{"formula": "orthorhombic germanium diselenide (GeSe₂)", "sg": "Fdd2, #43", "lab value": "GeSe2 (amorphous): optical gap 2.24 eV (298 K, approximate)", "xc": "hybrid DFT (HSE06)", "calculated energy gap [eV]": 2.58}
{"formula": "monoclinic Rb₅KBr₆", "sg": "Cm, #8", "xc": "evGW@r²SCAN", "calculated energy gap [eV]": 7.39}
{"formula": "Ta2Ni3Al", "sg": "P63/mmc", "xc": "DFT (r2SCAN)", "calculated energy gap [eV]": 0.00}
{"formula": "trigonal TaSr₅Sb₃O₁₅", "sg": "P3m1, #156", "xc": "r²SCAN0", "calculated energy gap [eV]": 4.02}
{"formula": "cubic ZnRhIrSi", "sg": "F4̄3m, #216", "case": "(110) face, 10.4 Å film", "xc": "DFT-LDA", "calculated energy gap [eV]": 0.00}
{"formula": "Al2SbP", "sg": "P-4m2", "xc": "DFT (PBEsol)", "calculated energy gap [eV]": 0.52}
{"formula": "AuAl", "sg": "P4/nmm", "case": "(001) surface, 21.0 Å film", "lab value": "bulk AuAl (phase not stated): band gap 0 eV (metallic, no gap)", "xc": "hybrid DFT (HSE06)", "calculated energy gap [eV]": 0.00}
{"formula": "CeSbTe", "case": "(001)-oriented film, about 9 Å thick, with S for the outermost Te", "xc": "hybrid DFT (HSE06)", "remark": "doubtful", "calculated energy gap [eV]": 0.36}
{"formula": "hexagonal Cu₅Au", "sg": "P6̄2m, #189", "xc": "DFT (r2SCAN)", "calculated energy gap [eV]": 0.00}
{"formula": "rhombohedral TiZrMg₂O₆", "sg": "R3, #146", "xc": "hybrid DFT (HSE06)", "calculated energy gap [eV]": 5.16}
{"formula": "tetragonal Al₄NiCuRh₆", "sg": "I4/mmm, #139", "xc": "DFT (PBEsol)", "calculated energy gap [eV]": 0.00}
{"formula": "tetragonal Pt₂ZrSr", "sg": "P4/mmm, #123", "xc": "hybrid DFT (HSE06)", "calculated energy gap [eV]": 0.00}
{"formula": "tetragonal Bi₂SnMg", "sg": "I4̄2d, #122", "case": "(110) face, 14.2 Å film", "xc": "HSEsol", "calculated energy gap [eV]": 0.56}
{"formula": "rhombohedral Nb₃TiCN₃", "sg": "R3m, #160", "case": "(112̄0) face, 6.2 Å film", "xc": "HSE03", "calculated energy gap [eV]": 0.00}
{"formula": "monoclinic Hf₂Se₃Te", "sg": "Pm, #6", "case": "freestanding sheet, 2 layers", "xc": "HSE06+D3", "calculated energy gap [eV]": 0.53}
{"formula": "cubic Rh₂ZrSc", "sg": "Fm3̄m, #225", "case": "(110) face, 11.4 Å film", "xc": "DFT (PBEsol)", "calculated energy gap [eV]": 0.00}
{"formula": "cubic CuNiTe", "sg": "F4̄3m, #216", "case": "(110) face, 8.2 Å film", "xc": "hybrid DFT (HSE06)", "calculated energy gap [eV]": 0.00}
{"formula": "rhombohedral GaCu₂NiSc₄", "sg": "R3̄m, #166", "case": "(112̄0) face, 11.4 Å film", "xc": "hybrid DFT (HSE06)", "calculated energy gap [eV]": 0.00}
{"formula": "Y3AsS2", "sg": "Immm", "xc": "r²SCAN+rVV10", "calculated energy gap [eV]": 0.00}
{"formula": "tetragonal Sn₃Y₄La₂O₂", "sg": "I4/mmm, #139", "xc": "HISS", "calculated energy gap [eV]": 0.00}
{"formula": "trigonal InPbCsCl₆", "sg": "P312, #149", "xc": "hybrid DFT (HSE06)", "calculated energy gap [eV]": 4.53}
{"formula": "La4InGa2", "sg": "R-3m", "case": "(10-11) surface, 8.9 Å film", "xc": "r²SCAN+SOC", "calculated energy gap [eV]": 0.00}
{"formula": "orthorhombic Ag₆TiZr₂Hf₃", "sg": "Cmm2, #35", "xc": "DFT-LDA", "calculated energy gap [eV]": 0.00}
{"formula": "BaSe", "sg": "Pm-3m", "lab value": "BaSe (Fm-3m): band gap 3.58 eV", "xc": "DFT-LDA", "calculated energy gap [eV]": 0.99}
{"formula": "Ga₂Mo₂Hf", "case": "(100)-oriented film, about 10 Å thick (on the ordered crystal's own axes), with Sn for the outermost Ga", "xc": "DFT (PBEsol)", "calculated energy gap [eV]": 0.00}
{"formula": "TiPtNiZn", "sg": "I-4m2", "xc": "hybrid DFT (HSE06)", "calculated energy gap [eV]": 0.00}
{"formula": "trigonal Ga₂Pd₂YBa", "sg": "P3̄m1, #164", "case": "(112̄0) face, 6.8 Å film", "xc": "hybrid DFT (HSE06)", "calculated energy gap [eV]": 0.00}
{"formula": "Mg4ZnSn3", "sg": "P4/mmm", "xc": "hybrid DFT (HSE06)", "calculated energy gap [eV]": 0.00}
{"formula": "ScNiAlN", "sg": "P4/nmm", "case": "(100) surface, 5.0 Å film", "xc": "DFT (r2SCAN)", "calculated energy gap [eV]": 0.00}
{"formula": "orthorhombic Ga₅NiPdSr", "sg": "Imm2, #44", "case": "(010) face, 10.7 Å film", "xc": "HSE12s", "calculated energy gap [eV]": 0.00}
{"formula": "Sc2Co3Al", "case": "(10-10) film, about 9 Å thick (on the ordered crystal's own axes), with Ir for the outermost Co", "xc": "PBEsol+DMFT", "calculated energy gap [eV]": 0.00}
{"formula": "Zn₃PtY₃Si₂", "case": "(101̄0)-oriented film, about 12 Å thick (on the ordered crystal's own axes), with La for the outermost Y", "xc": "hybrid DFT (HSE06)", "calculated energy gap [eV]": 0.00}